DFT results

As measured, La2Al2O6 (R-3c) has a formation enthalpy of -3588 kJ/mol (298 K).
Q: What does SevenNet-0 (machine-learned potential) give for trigonal AlLaO3 (No. 156) (remark: doubtful: it relaxed to a cell whose proportions differ from the given one's by over 8%)?
A: The E_form is -2.8 eV/atom.

Task: estimate the revPBE result for rhombohedral Ge3Sn3N8 (No. 166) (remark: doubtful: it includes the strain energy of another functional's geometry).
Answer: E_form 0.4 eV/atom

Task: estimate the PBEsol result for antiperovskite AuRb3O.
Answer: E_form -0.6 eV/atom

In experiments on Mg2SiO4 (Fd-3m), the formation enthalpy is -512 kcal/mol (spinel, 298 K).
Q: What does PBE+D3 give for Mg2SiO4 (Fd-3m) (remark: doubtful: it includes the strain energy of another functional's geometry)?
A: The E_form is -2.8 eV/atom.

Task: estimate the PBEsol result for Zn6S2Se3Te (P3m1).
Answer: E_form -0.6 eV/atom

Task: estimate the PET-MAD-S 1.6 (machine-learned potential) result for trigonal Ge2ScGaTe5 (No. 156) (remark: doubtful: it includes the strain energy of another functional's geometry).
Answer: E_form -0.5 eV/atom

Task: estimate the revPBE result for SnSi2Ge3 (C2221).
Answer: E_form 0.1 eV/atom

Task: estimate the PBEsol result for monoclinic NbTaN2 (No. 6).
Answer: E_form -1.4 eV/atom

Task: estimate the r2SCAN result for tetragonal Ag3Rh3Sb2 (No. 99) (remark: doubtful: it includes the strain energy of another functional's geometry).
Answer: E_form 0.0 eV/atom

Task: estimate the r2SCAN result for Ga2AlN3 (P3m1) (P3m1 order with 33% unlike pairs).
Answer: E_form -1.0 eV/atom

Q: What does PBEsol give for orthorhombic SnSr6GeO2 (No. 44)?
A: The E_form is -1.5 eV/atom.

Q: What does PBE give for monoclinic SnCdO3 (No. 12) (remark: doubtful: it includes the strain energy of another functional's geometry)?
A: The E_form is -1.2 eV/atom.

Q: What does r2SCAN give for Sr2MgWO6 (P4/mcc)?
A: The E_form is -2.9 eV/atom.

Task: estimate the RPBE result for orthorhombic TiZrPb2O6 (No. 25) (initial symmetry Pmm2) (remark: doubtful: it includes the strain energy of another functional's geometry).
Answer: E_form -2.2 eV/atom

Q: What does MACE-MPA-0 (machine-learned potential) give for trigonal NbWSe2Te2 (No. 156) (remark: doubtful: it includes the strain energy of another functional's geometry)?
A: The E_form is -0.4 eV/atom.

As measured, GaSb (F-43m) has a formation enthalpy of -41.9 kJ/mol.
Task: estimate the LDA result for wurtzite GaSb.
Answer: E_form -0.1 eV/atom